defect chalcopyrite CdAl₂Se₄
functional: DFT-HSE06
V/N: 26 A^3/atom
measured: volume = 25.20 Å³/atom (diffraction)

MgZnCdSnSe₄ (I-4, no. 82)
functional: DFT-PBEsol
V/N: 28 A^3/atom

RhCoPd₂As₂ (P-4m2, no. 115)
functional: HISS
V/N: 14 A^3/atom

GaAl₄As₄Sb (Imm2, no. 44)
functional: DFT-r2SCAN
V/N: 24 A^3/atom

Fr₃CsPt₂H₄ (Amm2, no. 38)
functional: DFT-PBEsol
V/N: 26 A^3/atom

TaIr (I4₁/amd, no. 141)
functional: DFT (LDA)
V/N: 15 A^3/atom
measured: TaIr (Pmma): volume = 15.47 Å³/atom (diffraction)

NbSn2 (I4/mcm)
functional: rSCAN
V/N: 22 A^3/atom
measured: NbSn2 (Fddd): volume = 22.12 Å³/atom (diffraction)

CuC₂N₂S₂ (P-1, no. 2)
functional: HSE06+D3(BJ)
remark: not the ground state
V/N: 17 A^3/atom
measured: volume = 17.25 Å³/atom (300 K, diffraction)

A15 Mo₃Ir
functional: BEEF-vdW
V/N: 16 A^3/atom

Al₃BP₃As (Pmm2, no. 25)
functional: mBEEF
V/N: 18 A^3/atom

CaYRh₂ (P4/mmm, no. 123)
functional: DFT-PBEsol
V/N: 19 A^3/atom

YMoGe (P4/nmm, no. 129)
functional: DFT (LDA)
V/N: 19 A^3/atom